{"formula": "rock-salt ZrC", "sg": "Fm-3m", "xc": "DFT (PBEsol)", "remark": "without LO-TO splitting", "highest phonon wavenumber at q = 0 (without LO–TO splitting) [cm^-1]": 440, "lab value": "zone-centre TO phonon = 13 THz (zone-centre optical mode, TO and LO not distinguished)"}
{"formula": "rhombohedral Cs4HfGeCl12", "sg": "R-3m", "xc": "DFT (PBE)", "remark": "doubtful", "hole conductivity effective mass (directional harmonic mean) [m₀]": 3.075}
{"formula": "cubic Ti3Sn", "sg": "Pm-3m", "xc": "revPBE", "enthalpy of formation [eV atom⁻¹]": -0.25}
{"formula": "tetragonal TiTaN2", "sg": "P4/mmm", "xc": "DFT (PBE)", "average volume per atom [Å³ per atom]": 10.2}
{"formula": "tetragonal CuS", "sg": "P4_2/mmc", "case": "+2% isotropic strain within the (001) plane", "xc": "PET-MAD-S 1.6 (machine-learned potential)", "average volume per atom [Å³ per atom]": 18.1, "lab value": "unstrained CuS (P63/mmc): volume = 17.04 Å³/atom (diffraction)"}
{"formula": "monoclinic CoPt3GeSi3", "sg": "Pm", "case": "+1% isotropic strain within the (010) plane", "xc": "DFT (PBE)", "average volume per atom [Å³ per atom]": 14.9}
{"formula": "Mg2PdZn", "sg": "P4/mmm", "case": "-2% uniaxial strain along [110]", "xc": "DFT (PBE)", "remark": "without LO-TO splitting", "highest phonon wavenumber at q = 0 (without LO–TO splitting) [cm^-1]": 287}
{"formula": "InGaAl2N4", "sg": "P-42m", "xc": "HSE06 hybrid DFT", "calculated minimum direct band gap [eV]": 3.151}
{"formula": "WSTe", "sg": "R3m", "xc": "r²SCAN+rVV10", "calculated E_g [eV]": 0.59}
{"formula": "monoclinic ordered Hf0.5Ti0.5SnS4", "sg": "C2/m", "xc": "HSE06 hybrid DFT", "calculated minimum direct band gap [eV]": 0.953}
{"formula": "Cs2NaFeF6", "sg": "Fm-3m", "xc": "DFT-LDA", "remark": "doubtful", "hole conductivity effective mass (directional harmonic mean) [m₀]": 7.824}
{"formula": "cubic antiperovskite Ca3SnO", "xc": "DFT-LDA", "average volume per atom [Å³ per atom]": 21.0, "lab value": "volume = 22.59 Å³/atom (diffraction)"}